We ran DFT-PBE on rhombohedral FeHfB<sub>2</sub>O<sub>6</sub> in R-3 and found that its volumetric mass density is 5.68 g cm⁻³, its ΔE vs. competing phases is 62 meV/atom and its cohesive energy per atom is 6.64 eV per atom.
When tetragonal MgPbBaF<sub>6</sub> in I4mm is calculated with DFT-HSE06, the calculated minimum direct band gap is 6.55 eV, the volumetric mass density is 6.08 g cm⁻³ and the ΔE vs. competing phases is 8 meV/atom.
When ScF3 in P6/mmm is calculated with DFT-r2SCAN, the shear modulus is 37 GPa and the tensile modulus is 94 GPa.
We ran PBE0 on BaCO3 in R-3c and found that its magnetic moment per atom is 0.00 μ_B/atom.
We ran DFT-r2SCAN on monoclinic Pr<sub>2</sub>O<sub>4</sub> in C2/c and found that its volume per atom is 15.1 Å3/atom. In the lab, Pr2O4 (Fm-3m) shows a volume of 13.08 Å³/atom (diffraction).
We ran DFT-PBE on Y2Ta2WSi4 in P21/c (no spin) and found that its volume per atom is 17.5 Å3/atom.
We ran DFT-r2SCAN on tetragonal Li<sub>4</sub>K<sub>2</sub>Te<sub>3</sub> in I4/mmm and found that its E<sub>f</sub> is -1.24 eV per atom.
When monoclinic NbSeI<sub>3</sub> in P2/c is calculated with r2SCAN+rVV10, the E<sub>f</sub> is -0.63 eV per atom.
When Ti4CrSi3 in I4/mcm is calculated with DFT-r2SCAN, the E<sub>f</sub> is -0.72 eV per atom.
We ran DFT-r2SCAN on trigonal PtPaSi in P3m1 and found that its volumetric mass density is 12.89 g cm⁻³, its cohesive energy per atom is 6.60 eV per atom and its density of states at the Fermi level is 0.867 per eV per atom.
When beta-PdCl<sub>2</sub> is calculated with r2SCAN+rVV10, the E<sub>f</sub> is -0.71 eV per atom. In experiments on PdCl2 (phase not stated), the formation enthalpy is -0.656 eV/atom (298 K).
When cubic ordered Cu<sub>3</sub>Ta<sub>0.5</sub>Nb<sub>0.5</sub>S<sub>4</sub> in F-43m (gap: HSE06, wavelength: 589, thickness: 500) is calculated with r2SCAN with independent particles and HSE06's gap, at long wavelengths, the static refractive index in the independent-particle approximation is 2.51 and the Δn(ω→0) in the IPA is 0.000.
We ran r2SCAN with independent particles and HSE06's gap, at 589 nm on hexagonal LiCsSO<sub>4</sub> in P6<sub>3</sub> (gap: HSE06, wavelength: 589, thickness: 500) and found that its n(589 nm) is 1.56 and its Δn(589 nm) is 0.003.
We ran DFT-PBE on rhombohedral SmTlSe<sub>2</sub> in R-3m and found that its volume per atom is 30.7 Å3/atom.
We ran DFT-HSE06 on monoclinic NbHf<sub>2</sub>O<sub>5</sub>N in Pc and found that its magnetic moment per atom is 0.00 μ_B/atom.
We ran HSE06+D3 on Pt2SBr2 in I-4m2 and found that its volume per atom is 22.2 Å3/atom.